Computed values

GaInSTe2 in Cc, -1.5% biaxial strain in the (001) plane | PBEsol+D3(BJ) | calculated band-gap energy: 1.20 eV
K2TiRuC6 in Fm-3m | BLYP | atomic volume: 14.8 Å³ per atom
MoSnS2Se2 in P3m1 | r2SCAN+rVV10 | lowest Γ-point phonon frequency excluding acoustic modes (imaginary reported as negative): 16.44 cm^-1
intermetallic TiTaW2Mo4 in R-3m | DFT (PBEsol) | bulk modulus B: 261 GPa
SbAlF6 in R-3 | r2SCAN meta-GGA (remark: doubtful) | cell length a: 5.178 Å
GaSbO4 in C2/m | r2SCAN meta-GGA | ε_s: 12.1
Ga5P4Sb in Imm2 | GFN1-xTB (tight binding) | θ_D^el: 334.3 K
Be2Zn4S2Te3Se in C2 | DFT (PBEsol) | atomic volume: 21.9 Å³ per atom
ZrPd3 in I4/mmm | DFT (PBEsol) | lowest Γ-point phonon frequency excluding acoustic modes (imaginary reported as negative): 141.1 cm^-1 | phonon-limited basal-plane resistivity at 300 K: 10.35 μΩ·cm | ρ_c (phonon-limited, 300 K): 9.221 μΩ·cm | e-ph coupling constant: 0.152 | electron mean free path at 300 K: 18.08 nm
intermetallic La2CoRh2Ni in C2/m | MACE-MPA-0 (machine-learned potential) | atomic volume: 17.9 Å³ per atom
intermetallic MgPt6Pd in Fm-3m | HSE06 hybrid DFT (remark: doubtful) | density of electronic states g(E) within roughly 0.2 eV on either side of the Fermi level: 0.668 states/eV per atom
NbNiGe (niobium nickel germanide) in F-43m | DFT (PBEsol) | calculated band-gap energy: 0.00 eV
hexagonal VB2 | HSE06 hybrid DFT | density of electronic states g(E) within roughly 0.4 eV on either side of the Fermi level: 0.294 states/eV per atom
ZnMg2BN3 in P63/mmc | HSE06 hybrid DFT | calculated lowest direct band-gap energy E_dir: 2.052 eV
hexagonal Gd2O2S | mBEEF | atomic volume: 17.1 Å³ per atom; vs lab value: volume = 17.12 Å³/atom (diffraction)
K3Ag3Sb2 (potassium silver antimonide) in R-3m | OFR2 | atomic volume: 29.8 Å³ per atom